Task: estimate the r²SCAN result for Ca3NiN (Cmcm).
Answer: net magnetization 0.0 Bohr magnetons per atom

Q: What does r2SCANh give for WMo2O6 (P-31m)?
A: The calculated smallest direct gap is 1.34 eV, the calculated SOC-corrected band gap is 1.10 eV and the calculated density is 8.02 g/cm^3.

Q: What does r²SCAN give for KH (P63/mmc)?
A: The bulk modulus K is 14 GPa.
In the lab, KH (Fm-3m) shows a bulk modulus of 15.6 GPa (powder, high-pressure X-ray diffraction).

Q: What does r²SCAN give for LiCaCuSiS4 (Pc)?
A: The hydrostatic piezoelectric coefficient d_h is 5.6 pC/N, the largest shear piezoelectric strain constant is 53.5 pC/N, the maximum thickness-shear electromechanical coupling coefficient k² is 17.7 % and the sensor FOM (clamped thin film) is 11.0 GV/m.

Q: What does B3LYP give for NaScTi15O32 (Pmm2)?
A: The net magnetization is 0.0 Bohr magnetons per atom.

Task: estimate the Ziman's formula (on r2SCAN's electron-phonon coupling, with PBEsol's spin-orbit correction) result for ZrTaB4 (P6/mmm) (spin-orbit: if heavy).
Answer: relative increase in electron-phonon resistivity with temperature at 300 K in r²SCAN (spin-orbit correction included, if any) 0.479 % per K

Q: What does r²SCAN give for the Mg2GaSbN4(121) surface (I-4) (remark: may be polar)?
A: The specific surface energy is 1.9 J/m².

Q: What does GGA-PBEsol give for La2Zn5Si3 (P4mm)?
A: The net magnetization is 0.0 Bohr magnetons per atom.

Q: What does r2SCAN+rVV10 give for the NdHf3S6(110) surface (I4_1/amd)?
A: The specific surface energy is 0.7 J/m².

Task: estimate the optB88-vdW result for IrTe2 (P-3m1).
Answer: mean atomic volume 25 A^3/atom
Experimentally, IrTe2 (C2) has a volume of 23.77 Å³/atom (100 K, diffraction).

Q: What does r²SCAN give for the Nb3W(103) surface (Immm)?
A: The electron work function is 3.8 eV.

Task: estimate the r2SCAN+rVV10 result for Ca3PbSe4 (Pm-3m).
Answer: net magnetization 0.0 Bohr magnetons per atom

Task: estimate the r2SCAN+rVV10 result for Na4Ca2N (P-3m1).
Answer: shear modulus G 8 GPa and elastic modulus 20 GPa

Task: estimate the r²SCAN result for RaThInP3 (Cmcm).
Answer: mean atomic volume 29 A^3/atom

Q: What does r2SCAN+rVV10 give for Li2V2SeS3 (Pmc2_1)?
A: The ΔE_f is -1.3 eV per atom.

Q: What does HSE06 give for indium β-alumina (InAl11O17)?
A: The mean atomic volume is 11 A^3/atom.

Q: What does HSE06 give for BaAgCuSiTe4 (Cc)?
A: The HSE06 lattice thermal conductivity in the a direction at 300 K from the phonon BTE is 0.77 W/(m·K), the HSE06 phonon thermal conductivity in the b direction at 300 K from Boltzmann transport theory is 0.58 W/(m·K), the lattice thermal cond. κ_latt ∥ c (T = 300 K, HSE06, Boltzmann eq.) is 0.74 W/(m·K), the phonon mean free path at 50% cumulative lattice thermal conductivity at 300 K (BTE, HSE06) is 31.2 nm, the mean lattice contribution to the thermal conductivity at 300 K with all elements monoisotopic (Boltzmann equation, HSE06) is 0.71 W/(m·K) and the 4ph share of the total scattering rate of heat-carrying phonons at 300 K (HSE06 phonon BTE) is 8.9 %.

Task: estimate the r2SCAN, from the Fermi surface result for CaCu4P2 (P4_2/mnm).
Answer: average plasma frequency 3.03 eV

Q: What does r2SCAN+U give for CuMoO4-III (P-1) (remark: without scattering by spins)?
A: The r2SCAN+U phonon thermal conductivity in the a direction at 300 K from Boltzmann transport theory is 5.26 W/(m·K), the b-axis κ_L at 300 K from the phonon BTE with r2SCAN+U is 6.75 W/(m·K), the c-axis lattice thermal conductivity at 300 K from the Boltzmann transport equation with r2SCAN+U is 4.72 W/(m·K), the maximum directional κ_L at 300 K from the r2SCAN+U phonon Boltzmann transport equation is 8.42 W/(m·K) and the orientation-averaged κ_ph at 300 K with all elements monoisotopic (Boltzmann transport, r2SCAN with a Hubbard U correction) is 5.93 W/(m·K).

Q: What does Boltzmann transport at a constant relaxation time (r2SCAN's bands fitted to HSE06's, with spin-orbit coupling) give for Zr7I6Br8 (R3) (temperature: 900, bands: hse06)?
A: The Seebeck coefficient α (no doping, 900 K) is 70 μV/K.

Task: estimate the HSE06 result for ordered Ge0.2Si0.8C (I-4).
Answer: calculated band gap 2.3 eV

Q: What does r2SCAN+rVV10 give for InSi2AsSe6 (P-31c)?
A: The mean atomic volume is 24 A^3/atom.

Q: What does Boltzmann equation in the hybrid HSE06 give for K7Ba5Cu7O12 (Cm) (temperature: 300)?
A: The orientationally averaged κ_ph at T = 300 K from the BTE with HSE06 force constants is 1.37 W/(m·K), the smallest principal value of the HSE06 BTE lattice thermal conductivity tensor at 300 K is 1.31 W/(m·K), the ratio of maximum to minimum directional lattice thermal conductivity at 300 K from the Boltzmann transport equation with HSE06 is 1.10, the average frequency-normalised phonon broadening at 300 K at the HSE06 level is 4.3 % and the relative coherence contribution to the lattice thermal conductivity at 300 K (HSE06) is 25 %.

Q: What does HSE06 give for MnPdO4 (P2_12_12)?
A: The ΔE_f is -0.9 eV per atom.

Task: estimate the r²SCAN result for the CsRb2Hf3Ge3TaO16(112) surface (Cm).
Answer: specific surface energy 0.8 J/m²

Task: estimate the r²SCAN result for ZnAl (P6_3/mmc).
Answer: intermediate-to-maximum principal plasma frequency ratio 1, flat-surface solar absorptance 9 %, light transmittance τ_v of a layer of thickness 10 nm under daylight illumination 9 %, Q_LSP (−ε′/ε″) at 633 nm 2.76, reflectance (633 nm) 92 % and reflectance difference between polarizations at 633 nm 3 points

Q: What does r²SCAN give for TbNbO4 (I4_1/amd) (remark: 4f moments left out)?
A: The net magnetization is 0.0 Bohr magnetons per atom.

Task: estimate the DD-RSH-CAM with spin-orbit coupling result for AlRhO3 (R3m).
Answer: calculated band gap 4.9 eV

Task: estimate the r²SCAN result for Zr5Ti3Tc (R3).
Answer: net magnetization 0.0 Bohr magnetons per atom

Q: What does r2SCAN+U give for V11SiO24 (P-1)?
A: The mean atomic volume is 10 A^3/atom.

Q: What does r2SCAN, from the Fermi surface give for Ti5Pb3 (Cmcm)?
A: The average plasma frequency is 1.71 eV.

Q: What does r²SCAN give for ScCoB4 (Cmmm)?
A: The ΔE_f is -0.7 eV per atom.